PBEsol run on InN₄Sc₂Y (R3̄m, No. 166) finished: volume = 12 Å³/atom
mBEEF run on Co₂NiSc₃ (P4/mmm, No. 123) finished: volume = 16 Å³/atom
r²SCAN+D3(BJ) run on C₂CuN₃ (Cmcm, No. 63), +2% (010) biaxial strain finished: volume = 13 Å³/atom
MACE-MPA-0 (machine-learned potential) run on Ir₂MoTi₃ (Cmmm, No. 65) finished: volume = 15 Å³/atom
rVV10 run on HPbSeCl (C2/m) finished: volume = 25 Å³/atom
mBEEF run on tetragonal PbTiO3 (P4mm) (remark: doubtful: it relaxed to a cell whose proportions differ from the given one's by over 8%) finished: volume = 14 Å³/atom; vs experimental value: volume = 12.68 Å³/atom (298 K, diffraction)
MACE-MPA-0 (machine-learned potential) run on GeOSr₃ (Imma, No. 74) finished: volume = 26 Å³/atom; vs experimental value: GeOSr3 (Pnma): volume = 25.73 Å³/atom (diffraction)
SevenNet-l3i5 (machine-learned potential) run on GeN₂Zn (R3̄m, No. 166), -1% (101̄0) biaxial strain finished: volume = 10 Å³/atom; vs experimental value: unstrained GeN2Zn (Pna21): volume = 11.40 Å³/atom (diffraction)
r²SCAN+rVV10 run on Ge₂SSeTe₂ (Pm, No. 6) finished: volume = 29 Å³/atom
r2SCAN run on GeMg₂Se₄ (Fd3̄m, No. 227) finished: volume = 23 Å³/atom
PBEsol run on InGaS2 (C2) finished: volume = 26 Å³/atom
PBEsol run on CdGa4P4Se (R3m), +1% uniaxial strain along [0001] finished: volume = 22 Å³/atom
r2SCAN run on CsN₂P (Fd3̄m, No. 227) finished: volume = 14 Å³/atom
r²SCAN+D3(BJ) run on Ga₂S₅ (C2/m, No. 12) finished: volume = 21 Å³/atom
LDA run on C₂InKO₆ (R3̄, No. 148), +1.6% (0001) biaxial strain finished: volume = 13 Å³/atom
HISS run on NiPtSr (Imma, No. 74) finished: volume = 18 Å³/atom